Simulation summary

crystal, space group, case, method, remark, incompressibility [GPa], experimental value
Sr2TiPbO6, "P4/mmm, tetragonal", -, PBEsol, -, 136, -
Ga2AsBi, "P-4m2, tetragonal", -, PBEsol, doubtful: the cell is unstable against strain in DFT, 53, -
ordered W0.5Mo0.5, "Cmmm, orthorhombic", -, r2SCAN, -, 296, -
Re3P2S3, "P-62m, hexagonal", -, PET-OMAD-S (machine-learned potential), -, 189, -
ordered Ge0.5Si0.5O2, "I-4, tetragonal", -, SevenNet-0 (machine-learned potential), -, 24, -
filled skutterudite SrOs4Sb12, -, -, PET-OMAD-S (machine-learned potential), -, 92, -
ZrSiC2, "P3m1, trigonal", -, PET-OMat-S (machine-learned potential), -, 155, -
KCoSe2, "C2/c, monoclinic", -, MACE-MPA-0 (machine-learned potential), not the ground state, 18, -
ScTaC2, "P63/mmc, hexagonal", -, PET-MAD-S 1.6 (machine-learned potential), -, 203, -
L12 TiPt3, "Pm-3m, cubic", -, SevenNet-0 (machine-learned potential), -, 235, -
zirconium silicate, "Cmmm, orthorhombic", -, PBEsol, -, 248, "ZrSiO4 (zircon, tetragonal, I41/amd): bulk modulus = 230 GPa (earlier measurement)"
NiPdSi2, "Pmn21, orthorhombic", -, PET-OMat-S (machine-learned potential), -, 150, -
face-centered cubic silver, -, -, EAM (force field), -, 104, bulk modulus = 100 GPa (fcc)
ordered In0.5Ga0.5Sb, "Cc, monoclinic", -, PET-MAD-S 1.6+D3(BJ) (machine-learned potential), -, 46, -
Pt7Sb, Fm-3m, -, PET-OMat-S (machine-learned potential), -, 203, -
MgMnTe2, P3m1, -, PBEsol, not the ground state, 41, -
CaZrB4C4, P4/m, -, MACE-MPA-0 (machine-learned potential), -, 206, -
zinc-blende GaAs, F-43m, -, LDA, -, 73, bulk modulus = 75 GPa (cubic)
Hf2TiSe6, P-3m1, on the lattice of Hf2ZrSe6, PBE+D3(BJ), -, 27, -
Hf2Zr3VN6, "P3m1, trigonal", -, PET-OMAD-S (machine-learned potential), -, 248, -
FeVN2, "R-3m, rhombohedral", -, MACE-MPA-0 (machine-learned potential), doubtful: it relaxed to a cell whose proportions differ from the given one's by over 8%, 269, -
InZn4As3, "P4/mmm, tetragonal", -, PET-OMAD-S (machine-learned potential), -, 48, -
RuCu4Al7, "Pmmm, orthorhombic", -, MACE-MPA-0 (machine-learned potential), -, 106, -
fcc ruthenium, -, -, r2SCAN+rVV10, -, 341, "Ru (hcp, P63/mmc): bulk modulus = 320.8 GPa"
In2AlP3, "I-4m2, tetragonal", -, MACE-MPA-0 (machine-learned potential), -, 79, -
NaSrTa2O6, "Cmmm, orthorhombic", -, MACE-MPA-0 (machine-learned potential), -, 160, -
FeRu, "Pm-3m, cubic", -, r2SCAN+rVV10, doubtful, 237, -
Mg2Cd2O3S, "P4/mmm, tetragonal", -, MACE-MPA-0 (machine-learned potential), -, 108, -
Ge3CO8, "C2, monoclinic", using the Si3CO8 cell parameters, MACE-MPA-0 (machine-learned potential), -, 44, -
HfRu2NbO8, "P2/m, monoclinic", -, SevenNet-l3i5 (machine-learned potential), -, 234, -
ordered Sn0.5Si0.5C, "P63mc, hexagonal", -, PBE+D3, -, 158, -
Cr2CN, P4/mmm, -, PBE, not the ground state, 242, -